First-principles data

As measured, unstrained CuGaTe2 (I-42d) has a band gap of 1.24 eV (at about 300 K). CuGaTe2 in Pm ((001) in-plane biaxial strain of +1.6%) was studied in HSE06+D3(BJ), where its calculated electronic band gap equals 0.53 eV.